Simulation summary

With HSE06 hybrid DFT, we obtain for a two-dimensional crystal of HfS₂ a calculated Eg (direct) of 2.989 eV.
With DFT (PBEsol), we obtain for CrNb3S6 (P6322) (spins ferromagnetic) (remark: doubtful: the cell isn't fully relaxed) a heat of formation of -1.2 eV per atom.
With r2SCAN+D3(BJ), we obtain for B₄N₃P (No. 166) (+4.5% shear strain between [1-100] and [11-20]) an average distance from each atom to its closest neighbor of 1.499 Å, a minimum distance from B to its nearest neighbors of 1.438 Å and a longest B–neighbour distance in the first coordination sphere of 1.509 Å.
Calculations on VNbCN (No. 160) (-0.8% biaxial strain in the (0001) plane) with r2SCAN meta-GGA yield a length of lattice vector a of 3.028 Å, a unit-cell parameter c of 14.96 Å, a ρ of 7.123 g/cm^3, an average distance from each atom to its closest neighbor of 2.104 Å, a minimum distance from V to its nearest neighbors of 2.023 Å and a longest V–neighbour distance in the first coordination sphere of 2.203 Å.
Calculations on Ir₄Cd (No. 166) (+0.75% biaxial strain in the (0001) plane) with vdW-DF yield an average volume per atom of 16 Å³ per atom.
With DFT (PBE), we obtain for wurtzite InP (No. 186) (+3% uniaxial strain along [0001]) an average volume per atom of 27 Å³ per atom. Experiment gives unstrained InP (F-43m) a volume of 25.03 Å³/atom (diffraction).
Calculations on LiMnSnO₄ (No. 26) (no spin) with DFT (PBEsol) yield an average volume per atom of 11 Å³ per atom.
With DFT (PBE), we obtain for Ba₂SrO₃ (No. 164) a static εr of 42.
With PET-OMat-S (machine-learned potential), we obtain for Hf₂CoNiSi₂ (No. 160) (remark: without LO-TO splitting) a top zone-centre optical mode of 294 cm⁻¹.
With PBE+D3(BJ), we obtain for β-GaSe (No. 194) (-2.4% biaxial strain in the (0001) plane) an electron band mass of 0.35 m₀. Experiment gives unstrained GaSe (hexagonal, P63/mmc) an electron mass of 1.6 m_e (along c).
Calculations on KH₃F₄ (No. 167) (+1.5% uniaxial strain along [1-100]) with DFT (PBE) yield an elastic strain energy of 0.196 meV per atom and a uniaxial tensile stress (negative in compression) of 0.395 GPa.
Calculations on ZnS (P63mc) (started as P63mc) with Stillinger-Weber (force field) yield an average volume per atom of 20 Å³ per atom. Experiment gives ZnS (P63mc) a volume of 19.78 Å³/atom (16-layer polytype, diffraction).
With DFT (PBEsol), we obtain for CuAg₂Sn (No. 225) a heat of formation of 0.1 eV per atom.
With PBE+D3(BJ), we obtain for As₄S₃Te₃ (No. 12) a ρ of 5.378 g/cm^3, an average distance from each atom to its closest neighbor of 2.585 Å, a length of lattice vector a of 19.39 Å, a cell length b of 3.834 Å, a unit-cell parameter c of 6.491 Å and a conventional-cell β of 94.68 deg.
With DFT (PBEsol), we obtain for Li₂PNbS₆ (No. 146) an electron band mass of 1.33 m₀.
With rigid-ion Morse (force field), we obtain for cubic perovskite BaTiO₃ (+4.5% uniaxial strain along [001]) an elastic strain energy of 9.378 meV per atom and a uniaxial tensile stress (negative in compression) of 5.031 GPa.